1. 3C-SiC [F-43m], +1.5% biaxial strain in the (110) plane: PBEsol average volume per atom 11 Å3/atom; vs measured: unstrained SiC (F-43m): volume = 10.35 Å³/atom (diffraction)